DFT results

r2SCAN meta-GGA predicts that K2Fe2Si2O7(O2) in P-1 has a volume per atom of 15.5 Å³/atom. r2SCAN meta-GGA predicts that RuSi3 in P2_1 has a volume per atom of 16.2 Å³/atom. r2SCAN meta-GGA gives Mn3Sn in Pm-3m a volume per atom of 17.0 Å³/atom. Experimentally, Mn3Sn (P63/mmc) has a volume of 15.77 Å³/atom (diffraction). r2SCAN+rVV10 gives Cu2Mo2S5 in C2/m a volume per atom of 16.6 Å³/atom.